Computed values

Within r2SCAN+rVV10, Ba2NiZn (space group R3m) is found to have a formation energy of -0.09 eV/atom.
Within r2SCAN+rVV10, the (10-1) face of AgFeCl5 (space group C2/c) is found to have a surface energy σ of 0.24 J/m^2.
Sc5Pd3 (space group P63/mcm) was studied in DFT (r2SCAN), where its net magnetic moment μ equals 0.00 μB/atom.
B20 RuGe was studied in DFT (r2SCAN), where its phonon thermal conductivity κph in the direction where it is highest, from the Boltzmann equation with r2SCAN at room temperature equals 8.93 W/mK and its proportion of κ_lat remaining with grain-boundary scattering in 50 nm grains at room temperature (r²SCAN meta-GGA) equals 55.9 %.
SmCo9Si4 (space group I4/mcm) was studied in DFT (r2SCAN), where its formation energy equals -0.40 eV/atom.
PbAuO2 (space group P-1) was studied in HSE06 with spin-orbit coupling, where its E_inv (HSE06, negative for inverted bands) equals 1.97 eV, its SOC-included electronic gap at the HSE06 level equals 1.19 eV and its HSE06 topological band gap equals 0.00 eV.
Tl3NbSe4 (space group I-43m) was studied in hybrid DFT (HSE06), where its Δn at 193 nm (HSE06 bands) equals 0.000 and its HSE06 refractive index at 193 nm equals 1.65.
Within hybrid DFT (HSE06), GdV2O4 (space group I41/amd) is found to have a largest atomic magnetic moment of 6.84 Bohr magnetons and a μ0M of 0.00 T.
Within r2SCAN+rVV10, CsAgTe3 (space group C2/c) is found to have a formation energy of -0.47 eV/atom.
Within DFT (r2SCAN), wurtzite HgSe is found to have a net magnetic moment μ of 0.00 μB/atom.
When BaSi2 (Pnma) is measured, the thermal conductivity is 1.55 W/(m K) (293 K) and the thermal conductivity is 1.38 W/(m K) (polycrystal, 295 K). orthorhombic BaSi2 (space group Pnma) was studied in hybrid DFT (HSE06), where its lattice thermal conductivity along the a axis at room temperature from the Boltzmann transport equation with HSE06 equals 1.17 W/mK, its κph,b (300 K, HSE06 BTE) equals 1.48 W/mK, its lattice thermal conductivity along the c axis at room temperature (BTE, HSE06) equals 1.32 W/mK, its HSE06 BTE mean free path Λ50 at 50% thermal conductivity accumulation at room temperature equals 31.4 nm, its average lattice thermal conductivity without isotope scattering at room temperature from the Boltzmann transport equation using HSE06 equals 1.33 W/mK and its 4ph share of the total scattering rate of heat-carrying phonons at room temperature (HSE06 phonon BTE) equals 5.6 %.
The (11-21) face of Ca2Rh12Sb7 (space group P-6) was studied in DFT (r2SCAN), where its surface energy σ equals 1.34 J/m^2.